Q: What does LAK give for ordered In0.5Al0.5BSb2 (I-42m, tetragonal)?
A: The mean atomic volume is 26 A^3/atom.

Q: What does SevenNet-l3i5 (machine-learned potential) give for YCuS2 (P3m1, trigonal)?
A: The mean atomic volume is 20 A^3/atom.
As measured, YCuS2 (Pnma) has a volume of 21.06 Å³/atom (diffraction).

Q: What does LAK give for ruthenium (Ru) (uniaxially strained by -1.5% along [11-20])?
A: The mean atomic volume is 14 A^3/atom.
Measurements on unstrained Ru (P63/mmc) find a volume of 13.55 Å³/atom (diffraction).

Q: What does rVV10 give for NbSeSH (R3m, rhombohedral)?
A: The mean atomic volume is 16 A^3/atom.

Task: estimate the r²SCAN+rVV10 result for TiMoS2Te2 (P-6m2, hexagonal).
Answer: mean atomic volume 22 A^3/atom

Task: estimate the r²SCAN result for LuInPbCl6 (P312).
Answer: mean atomic volume 33 A^3/atom

Q: What does rev-vdW-DF2 give for tin monosulfide (SnS) (Pmn21, orthorhombic)?
A: The mean atomic volume is 25 A^3/atom.
In the lab, SnS (Pnma) shows a volume of 24.19 Å³/atom (diffraction).

Task: estimate the r²SCAN result for LiScTaCoCu2Al3 (Pm, monoclinic).
Answer: mean atomic volume 15 A^3/atom

Q: What does HSE give for lithium hexafluorostannate (Li2SnF6) (P-31m, trigonal)?
A: The mean atomic volume is 11 A^3/atom.

Q: What does r²SCAN+SOC give for ScRh4In3 (R-3m)?
A: The mean atomic volume is 16 A^3/atom.

Task: estimate the PET-OMat-S (machine-learned potential) result for Pb4CdSe2Te3 (R3m, rhombohedral).
Answer: mean atomic volume 41 A^3/atom

Task: estimate the GGA-PBEsol result for Cu2CdSnS2Se2 (P1, triclinic) (67% unlike-species pairs, P1 ordering).
Answer: mean atomic volume 22 A^3/atom